Computed values

Mg4Pd3Cu (Cmcm) | LDA | N(E) within ~0.4 eV of E_F: 0.349 states/eV per atom
ordered CoGa0.75Al0.25 (#166), under 6 GPa | r²SCAN | N(E) within ~0.2 eV of E_F: 0.539 states/eV per atom
2H-NbS2 (P63/mmc), +1% uniaxial strain along [11-20] | rev-vdW-DF2 | N(E) within ~0.2 eV of E_F: 0.912 states/eV per atom | strain energy: 0.865 meV atom⁻¹ | axial stress under uniaxial loading (tensile positive): 1.544 GPa
δ-TaN (Fm-3m), at 2.5 GPa | GGA-PBEsol | cell volume per atom: 10.4 Å^3/atom; vs measured: TaN (P6/mmm) at ambient pressure: volume = 11.31 Å³/atom (diffraction)
C18H12 (C2/c), at 1.5 GPa | HSE06+D3 | calculated smallest direct gap: 3.132 eV | reciprocal of the direction-averaged inverse hole effective mass: 1.604 m_0; vs measured: C18H12 (C2/c) at ambient pressure: optical gap = 3.3 eV (20 K, transmission EELS)
Y2Co5Sb2 (#123) | r²SCAN | N(E) within ~0.2 eV of E_F: 0.497 states/eV per atom | degree of spin polarisation around E_F: -18.37 % | maximum local spin moment: 1.921 Bohr magnetons
BeMg3S2Se2 (#160) | GGA-PBEsol | calculated smallest direct gap: 2.402 eV
C16H10ZnN4O2 (#2) | r2SCAN+D3(BJ) (remark: doubtful) | electron band mass: 6.26 m_0
Co4AgTi5 (#123) | PET-OMat-S (machine-learned potential) | lowest zone-centre optic mode frequency (negative when imaginary): 50.28 cm-1
AgIrRh4Ni2Al8 (Imm2) | optB86b-vdW | N(E) within ~0.4 eV of E_F: 0.433 states/eV per atom
HfPd4Al3 (#166), -2% isotropic strain within the (0001) plane | r²SCAN | N(E) within ~0.2 eV of E_F: 0.480 states/eV per atom | strain energy: 8.163 meV atom⁻¹ | mean biaxial stress (tension positive): -4.175 GPa
Ag2Sb2MnS6 (#12) | LDA+SOC | N(E) within ~0.4 eV of E_F: 0.402 states/eV per atom | maximum local spin moment: 3.740 Bohr magnetons | maximum magnitude of the site-projected orbital moment: 0.005 Bohr magnetons
VS2 (#187) | rev-vdW-DF2 | cell volume per atom: 17.5 Å^3/atom
CrBiSe2 (#166) | GGA-PBEsol | total magnetic moment per atom: 0.00 μ_B/atom
MnZn3Te4 (#160), uud spin arrangement | GGA-PBEsol | ⟨d_NN⟩: 2.639 Å
BaSrSe2O8 (#164) | LDA | elastic stiffness coefficient c33: 97.32 GPa | elastic stiffness coefficient c44: 22.07 GPa | Hill-averaged Poisson ratio: 0.377 | speed of sound (longitudinal, polycrystalline): 4.583 km s⁻¹ | polycrystalline transverse sound velocity: 2.034 km s⁻¹ | Debye temperature from elastic constants: 262.6 K